DFT results

compound & symmetry & case & theory & remark & result & observed \\
\hline
monoclinic WO3 & P21/c & - & DFT (PBE) & doubtful: the cell's symmetry or starting geometry may have kept it from a lower structure & cell length a 7.731 Å; lattice constant b 7.569 Å; mean NN distance 1.814 Å; shortest O nearest-neighbour distance 1.787 Å; longest O bond length in the first coordination shell 1.965 Å & a = 7.297, b = 7.528, c = 7.68 Å (monoclinic, powder, P21/n setting, XRD Rietveld refinement, on the paper's own axes) \\
V₄P₂O & P6̄m2 & - & DFT (PBEsol) & - & cell length a 3.494 Å; unit-cell edge length c 8.378 Å; theoretical density 5.280 g/cc; mean NN distance 2.083 Å; shortest P nearest-neighbour distance 2.234 Å; longest P bond length in the first coordination shell 2.850 Å & - \\
Eu4TlAl & F-43m & - & PBE+U & - & cell length a 15.18 Å & - \\
In5Al2P2As5 & R3m & +2% uniaxial strain along [0001] & DFT (PBEsol) & - & cell length a 4.162 Å; unit-cell edge length c 73.18 Å; theoretical density 4.832 g/cc; mean NN distance 2.548 Å; shortest As nearest-neighbour distance 2.475 Å; longest As bond length in the first coordination shell 2.671 Å & - \\
BiSb₃Se₃Te₃ & - & freestanding sheet, uniaxially strained in-plane by +3%, normal to a shortest lattice vector & DFT (PBEsol) & - & cell length a 4.115 Å; lattice constant b 7.399 Å; mean NN distance 2.860 Å; thickness d from the bottommost to the topmost atom 7.258 Å; shortest Se nearest-neighbour distance 2.709 Å; longest Se bond length in the first coordination shell 2.937 Å & - \\
Tm₄MnS₇ & Cm & - & DFT (PBE) & - & cell length a 12.40 Å; lattice constant b 3.752 Å; unit-cell edge length c 11.35 Å; lattice parameter β (conventional cell) 104.8 ° & - \\
Mg₂HfSiO₆ & R3 & - & DFT (PBE) & - & cell length a 5.091 Å; unit-cell edge length c 13.67 Å; theoretical density 5.701 g/cc; mean NN distance 1.895 Å; shortest O nearest-neighbour distance 1.789 Å; longest O bond length in the first coordination shell 2.176 Å & - \\
InGaS₃ & R32 & - & DFT (PBEsol) & - & cell length a 6.364 Å; unit-cell edge length c 17.04 Å; theoretical density 4.681 g/cc; mean NN distance 2.474 Å; shortest Ga nearest-neighbour distance 2.420 Å; longest Ga bond length in the first coordination shell 2.530 Å & - \\
3R-MoS2 & R3m & at 6 GPa & PBE+D3(BJ) & - & cell length a 3.109 Å; unit-cell edge length c 16.98 Å; theoretical density 5.610 g/cc; mean NN distance 2.380 Å; shortest Mo nearest-neighbour distance 2.379 Å; longest Mo bond length in the first coordination shell 2.382 Å & MoS2 (3R, R3m) at ambient pressure: density = 5.0098 g/cm³ (single crystal); MoS2 (rhombohedral, R3m) at ambient pressure: a = 3.16, c = 18.45 Å \\
SnGeSSe & Pm & - & rev-vdW-DF2 & - & cell length a 4.424 Å; lattice constant b 3.935 Å; unit-cell edge length c 11.07 Å; theoretical density 5.208 g/cc; mean NN distance 2.593 Å; lattice parameter β (conventional cell) 90.09 ° & - \\
ilmenite LiNbO₃ & - & - & DFT (PBEsol) & - & cell length a 5.195 Å; unit-cell edge length c 14.17 Å; theoretical density 4.446 g/cc; mean NN distance 1.937 Å; shortest O nearest-neighbour distance 1.887 Å; longest O bond length in the first coordination shell 2.239 Å & a = 5.212, c = 14.356 Å (powder, Powder X-ray Rietveld refinement); LiNbO3 (R3c): density = 4.64 g/cm³ (298 K) \\
Si₂GeSn & P3m1 & uniaxial strain ε = +1.5% along [112̄0] & DFT (PBE) & - & cell length a 4.120 Å; unit-cell edge length c 6.788 Å; theoretical density 4.080 g/cc; mean NN distance 2.489 Å; shortest Sn nearest-neighbour distance 2.567 Å; longest Sn bond length in the first coordination shell 2.630 Å & - \\
Na₂Ti₂Sb₂O & I4/mmm & +2.4% biaxial strain parallel to (001) & DFT (PBE) & - & cell length a 4.247 Å; unit-cell edge length c 16.48 Å; theoretical density 4.482 g/cc; mean NN distance 2.589 Å; shortest Sb nearest-neighbour distance 2.913 Å; longest Sb bond length in the first coordination shell 3.605 Å & unstrained Na2Ti2Sb2O (anti-K2NiF4 type, I4/mmm): a = 4.16, c = 16.558 Å (150 K, powder neutron diffraction) \\
BaSrO₂ & R3̄m & -3% biaxial strain parallel to (0001) & DFT (PBE) & - & cell length a 3.707 Å; unit-cell edge length c 19.18 Å; theoretical density 5.608 g/cc; mean NN distance 2.641 Å; shortest Ba nearest-neighbour distance 2.736 Å; longest Ba bond length in the first coordination shell 2.736 Å & - \\
Y₂Sc₂GaN₅ & R3m & -1% biaxial strain parallel to (0001) & DFT (PBEsol) & - & cell length a 3.230 Å; unit-cell edge length c 39.42 Å; theoretical density 5.700 g/cc; mean NN distance 2.255 Å; shortest N nearest-neighbour distance 2.187 Å; longest N bond length in the first coordination shell 2.366 Å & - \\
MoSe₂ & - & freestanding sheet & DFT (PBE) & - & cell length a 3.317 Å; mean NN distance 2.541 Å; thickness d from the bottommost to the topmost atom 3.339 Å; shortest Se nearest-neighbour distance 2.541 Å; longest Se bond length in the first coordination shell 2.541 Å & - \\
Heusler FeCo2Ge & Fm-3m & at 2.5 GPa & DFT (PBE) & - & cell length a 5.710 Å; theoretical density 8.788 g/cc; mean NN distance 2.473 Å; shortest Ge nearest-neighbour distance 2.473 Å; longest Ge bond length in the first coordination shell 2.473 Å; volumetric strain -1.305 % & FeCo2Ge (Fm-3m) at ambient pressure: a = 5.743 Å (powder X-ray diffraction) \\
NbMoN₂ & Cm & +1% biaxial strain parallel to (001) & DFT (PBEsol) & - & cell length a 12.57 Å; lattice constant b 2.907 Å; unit-cell edge length c 7.539 Å; theoretical density 8.734 g/cc; mean NN distance 2.176 Å; shortest Nb nearest-neighbour distance 2.171 Å & - \\
GaAlO3 & R-3 & - & DFT (PBE) & - & cell length a 4.929 Å; unit-cell edge length c 13.40 Å; theoretical density 5.114 g/cc; mean NN distance 1.899 Å; shortest Ga nearest-neighbour distance 1.934 Å; longest Ga bond length in the first coordination shell 2.128 Å & - \\
FeCo2 & C2/m & -0.75% uniaxial strain along [001] & DFT (PBEsol) & - & cell length a 10.88 Å; lattice constant b 2.465 Å; unit-cell edge length c 4.890 Å; theoretical density 9.036 g/cc; mean NN distance 2.418 Å; shortest Co nearest-neighbour distance 2.387 Å & - \\
CsCoTlF₆ & Imma & - & PBE+U & - & cell length a 7.655 Å; lattice constant b 8.078 Å; unit-cell edge length c 11.00 Å & - \\
HfZrO4 & Pmn21 & at 20 GPa & r2SCAN meta-GGA & - & cell length a 3.178 Å; lattice constant b 9.451 Å; unit-cell edge length c 4.610 Å; theoretical density 8.003 g/cc; mean NN distance 2.032 Å & - \\
Co3O4 & Fd-3m & at 8 GPa & DFT (PBEsol) & - & cell length a 7.900 Å; theoretical density 6.487 g/cc; mean NN distance 1.877 Å; avg. 1NN shell distance (Co site) 1.883 Å & Co3O4 (spinel, Fd-3m) at ambient pressure: a = 8.084 Å, density = 6.17 g/cm³ (X-ray density) \\
CrFe₄ & C2/m & - & DFT (PBEsol) & - & cell length a 11.55 Å; lattice constant b 3.958 Å; unit-cell edge length c 2.419 Å; theoretical density 8.350 g/cc; mean NN distance 2.419 Å; lattice parameter β (conventional cell) 97.94 ° & - \\
Gd₁₂Mn₆Sn & Im3̄ & - & PBE+U & - & cell length a 9.938 Å & - \\
AgCu₇O₄ & C2/m & +3% biaxial strain parallel to (001) & DFT (PBEsol) & - & cell length a 6.541 Å; lattice constant b 5.927 Å; unit-cell edge length c 8.282 Å; theoretical density 6.448 g/cc; mean NN distance 1.857 Å; shortest O nearest-neighbour distance 1.817 Å & - \\
TaNbC & P3m1 & - & DFT (PBE) & - & cell length a 3.129 Å; unit-cell edge length c 24.89 Å; theoretical density 11.25 g/cc; mean NN distance 2.196 Å; shortest Nb nearest-neighbour distance 2.195 Å; longest Nb bond length in the first coordination shell 2.201 Å & - \\
monoclinic Cu2GeS3 & Cc & +2% biaxial strain in the (001) plane & DFT (PBEsol) & - & cell length a 6.512 Å; lattice constant b 11.35 Å; unit-cell edge length c 6.351 Å; theoretical density 4.450 g/cc; mean NN distance 2.259 Å; shortest S nearest-neighbour distance 2.237 Å & Cu2GeS3 (Cc): a = 6.439, b = 11.316, c = 6.416 Å (powder XRD, on the paper's own axes); unstrained Cu2GeS3 (Cc): density = 4.36 g/cm³ \\
CoNiSi4 & C2/m & -1.6% biaxial strain in the (001) plane & DFT (PBEsol) & - & cell length a 12.31 Å; lattice constant b 3.709 Å; unit-cell edge length c 6.623 Å; theoretical density 5.115 g/cc; mean NN distance 2.281 Å; shortest Ni nearest-neighbour distance 2.289 Å & - \\
Co3NiSi8 & Cmmm & +1% uniaxial strain along [100] & DFT (PBE) & - & cell length a 7.678 Å; lattice constant b 10.68 Å; unit-cell edge length c 3.788 Å; theoretical density 4.921 g/cc; mean NN distance 2.318 Å; shortest Co nearest-neighbour distance 2.315 Å & - \\
InAl₅ & P2/m & - & DFT (PBE) & - & cell length a 5.133 Å; lattice constant b 2.979 Å; unit-cell edge length c 7.203 Å; theoretical density 3.764 g/cc; mean NN distance 2.861 Å; lattice parameter β (conventional cell) 90.69 ° & - \\
Zr₃NbMo₂N₆ & Cm & -0.5% biaxial strain parallel to (010) & r2SCAN meta-GGA & - & cell length a 15.47 Å; lattice constant b 3.115 Å; unit-cell edge length c 5.684 Å; theoretical density 7.791 g/cc; mean NN distance 2.195 Å; shortest Mo nearest-neighbour distance 2.199 Å & - \\